{"formula": "trigonal Zn2MgS2Se", "sg": "P3m1", "xc": "DFT (PBE)", "volume per atom [Å³ per atom]": 22.2}
{"formula": "monoclinic BiBaO3", "sg": "C2/m", "xc": "DFT (PBE)", "volume per atom [Å³ per atom]": 17.1, "experiment": "volume = 16.42 Å³/atom (diffraction)"}
{"formula": "rhombohedral GaAl3Lu4O12", "sg": "R3", "xc": "DFT (PBE)", "volume per atom [Å³ per atom]": 11.3}
{"formula": "InGa3P2Sb2", "sg": "Cm", "xc": "SevenNet-0 (machine-learned potential)", "volume per atom [Å³ per atom]": 26.4}